Formula, Symmetry, Case, Functional, Result, experiment
Ca2InTe2I3, P3m1, -, r2SCAN+rVV10, "electron density-of-states effective mass 0.37 m_e; smallest principal value of the conduction-band effective mass tensor 0.18 m_e; electron effective mass in the heaviest direction 4.24 m_e; energy of the next band above the CBM at the same k-point, relative to the CBM 2.46 eV; density of states effective mass of holes m_dh 2.84 m_e; hole effective mass in the lightest direction 1.02 m_e", -
SrHF, P4/nmm, -, r2SCAN meta-GGA, atomic volume 14.2 A^3/atom, -
PtCuIn3Sn, R3m, -, r2SCAN+rVV10, width of the hyperbolic energy window 0.00 eV; C* 8; CIE 1976 lightness (L*) 82; a* (redness/greenness) -1; b* value -8; minimum plasma frequency over polarization directions 6.55 eV, -
1H-CaAlSi, P-6m2, -, BEEF-vdW, calculated E_gap 0.00 eV, "band gap 0 eV (a metal, no gap)"
K5Ti3O6F5, P21, -, r2SCAN+rVV10, "maximum electromechanical coupling coefficient k_t² 21.4 %; maximum longitudinal piezoelectric coefficient d_33 49.3 pC/N; maximum longitudinal piezoelectric constant e_33 2.04 C/m²; max. clamped-film piezoelectric constant e31,f 2.22 C/m²; largest g_33 over all crystal orientations 180.1 mV m/N; max. harvester FoM e31,f²/ε 26.5 GPa", -
V3N2, R-3m, -, r2SCAN meta-GGA, formation energy per atom -1.08 eV/atom, -
NaCaInSb2, Cmc21, -, HSE06 hybrid DFT, calculated E_gap 0.51 eV, -
Cs2TlCdBr2Cl4, P4/mmm, no spin, r2SCAN+rVV10, formation energy per atom -1.60 eV/atom, -